Computed values

Calculations on orthorhombic CoNiSn8 [#21] with MACE-MPA-0 (machine-learned potential) (remark: without LO-TO splitting) yield a highest optical phonon frequency at Γ of 182 cm⁻¹.

With GGA-PBE, we obtain for trigonal Cu2InAlSe4 [#164] (remark: without LO-TO splitting) a highest optical phonon frequency at Γ of 336 cm⁻¹.

With GGA-PBEsol, we obtain for tetragonal ordered Hf0.5Ti0.5O2 [#119] (+2% biaxial strain in the (001) plane, other dimensions held) (remark: without LO-TO splitting) a highest optical phonon frequency at Γ of 622 cm⁻¹.

Calculations on orthorhombic cesium peroxide [#71] (+3% uniaxial strain along [001], other dimensions held) with GGA-PBEsol (remark: without LO-TO splitting) yield a highest optical phonon frequency at Γ of 831 cm⁻¹. When unstrained CsO (Immm) is measured, the highest zone-centre phonon is 742.5 cm⁻¹ (powder, Raman).

With r²SCAN, we obtain for CsBr [Fm-3m] (on the lattice of CsCl) (remark: without LO-TO splitting) a highest optical phonon frequency at Γ of 99 cm⁻¹. Experimentally, unstrained CsBr (Pm-3m) has a highest zone-centre phonon of 76.39 cm⁻¹ (measured phonon dispersion).

With optB88-vdW, we obtain for CdI2-type hafnium disulphide (remark: without LO-TO splitting) a highest optical phonon frequency at Γ of 329 cm⁻¹. Experiment gives it a highest zone-centre phonon of 336 cm⁻¹ (single crystal, Raman scattering).

With PET-OMat-S (machine-learned potential), we obtain for Ruddlesden-Popper barium orthoplumbate (remark: without LO-TO splitting) a highest optical phonon frequency at Γ of 519 cm⁻¹.

Calculations on rock-salt HgS [Fm-3m] with GGA-PBE (remark: without LO-TO splitting) yield a highest optical phonon frequency at Γ of 118 cm⁻¹. In experiments on HgS (P3121), the highest zone-centre phonon is 342 cm⁻¹ (Raman and infrared spectroscopy).

Calculations on monoclinic ordered Ge0.25Si0.75 [#12] (at 2 GPa) with PET-OMat-S (machine-learned potential) (remark: without LO-TO splitting) yield a highest optical phonon frequency at Γ of 506 cm⁻¹. In experiments on Ge0.25Si0.75 (diamond-type random alloy, Fd-3m), the highest zone-centre phonon is 502 cm⁻¹ (film, 300 K, Raman scattering).

Calculations on InB3O6 [C2] (on the lattice of BiB3O6) with MACE-MPA-0 (machine-learned potential) (remark: without LO-TO splitting) yield a highest optical phonon frequency at Γ of 1315 cm⁻¹.

Calculations on orthorhombic RuWCN [#31] with PET-MAD-S 1.6 (machine-learned potential) (remark: without LO-TO splitting) yield a highest optical phonon frequency at Γ of 724 cm⁻¹.

With SevenNet-0 (machine-learned potential), we obtain for rhombohedral Ru2NiAgAl4 [#166] (remark: without LO-TO splitting) a highest optical phonon frequency at Γ of 284 cm⁻¹.

With r2SCAN+rVV10, we obtain for tetragonal gold monobromide [#138] (remark: without LO-TO splitting) a highest optical phonon frequency at Γ of 244 cm⁻¹.

With GGA-PBE, we obtain for rhombohedral germanium carbide [#166] (on the lattice of SiC) (remark: without LO-TO splitting) a highest optical phonon frequency at Γ of 1047 cm⁻¹.

With DFT-LDA, we obtain for a sheet of MoSTe (remark: without LO-TO splitting) a highest optical phonon frequency at Γ of 420 cm⁻¹.

Calculations on rhombohedral CdHgSSe [#160] (-1% biaxial strain in the (0001) plane) with revPBE (remark: without LO-TO splitting) yield a highest optical phonon frequency at Γ of 258 cm⁻¹.

Calculations on trigonal TiWC [#156] with r²SCAN (remark: without LO-TO splitting) yield a highest optical phonon frequency at Γ of 677 cm⁻¹.

With r²SCAN, we obtain for tetragonal In3GaAl2Sb6 [#115] (+2% biaxial strain in the (001) plane) (remark: without LO-TO splitting) a highest optical phonon frequency at Γ of 309 cm⁻¹.

With PET-OMat-S (machine-learned potential), we obtain for cubic BaZrPt4 [#216] (remark: without LO-TO splitting) a highest optical phonon frequency at Γ of 204 cm⁻¹.

Calculations on chalcopyrite CuBS2 with GGA-PBEsol (remark: without LO-TO splitting) yield a highest optical phonon frequency at Γ of 658 cm⁻¹.

Calculations on Cu3Au-type HfRh3 (at 10 GPa) with PET-OMat-S (machine-learned potential) (remark: without LO-TO splitting) yield a highest optical phonon frequency at Γ of 223 cm⁻¹.

Calculations on orthorhombic RuAsN [#31] with GGA-PBEsol (remark: without LO-TO splitting) yield a highest optical phonon frequency at Γ of 617 cm⁻¹.

Calculations on tetragonal CrBrCl [#129] with PET-OMat-S (machine-learned potential) (remark: without LO-TO splitting) yield a highest optical phonon frequency at Γ of 194 cm⁻¹.

Calculations on α-cesium lead tribromide with GGA-PBEsol (remark: without LO-TO splitting) yield a highest optical phonon frequency at Γ of 103 cm⁻¹.

With GGA-PBEsol, we obtain for GeSi2 [P-3m1] (+3.6% biaxial strain in the (0001) plane) (remark: without LO-TO splitting) a highest optical phonon frequency at Γ of 477 cm⁻¹.

Calculations on hexagonal indium(III) nitride (-0.5% biaxial strain in the (11-20) plane) with GGA-PBEsol (remark: without LO-TO splitting) yield a highest optical phonon frequency at Γ of 564 cm⁻¹. Experiment gives InN (F-43m) a highest zone-centre phonon of 457 cm⁻¹ (film, Raman scattering).

Calculations on Cs2PdF6 [Fm-3m] with GGA-PBEsol (remark: without LO-TO splitting) yield a highest optical phonon frequency at Γ of 582 cm⁻¹.

With PET-MAD-S 1.6 (machine-learned potential), we obtain for AgCu2In [F-43m] (remark: without LO-TO splitting) a highest optical phonon frequency at Γ of 173 cm⁻¹.

Calculations on tetragonal Pb2HfZrO6 [#123] (at 4 GPa) with DFT-LDA (remark: without LO-TO splitting) yield a highest optical phonon frequency at Γ of 817 cm⁻¹.

Calculations on trigonal ordered Cd0.5Hg0.5Te [#156] (at 2 GPa) with PW91 (remark: without LO-TO splitting) yield a highest optical phonon frequency at Γ of 154 cm⁻¹.

With GFN1-xTB (tight binding), we obtain for SnC7 [P-43m] (remark: without LO-TO splitting) a highest optical phonon frequency at Γ of 1262 cm⁻¹.

With GGA-PBEsol, we obtain for trigonal InGaAlN3 [#156] (remark: without LO-TO splitting) a highest optical phonon frequency at Γ of 755 cm⁻¹.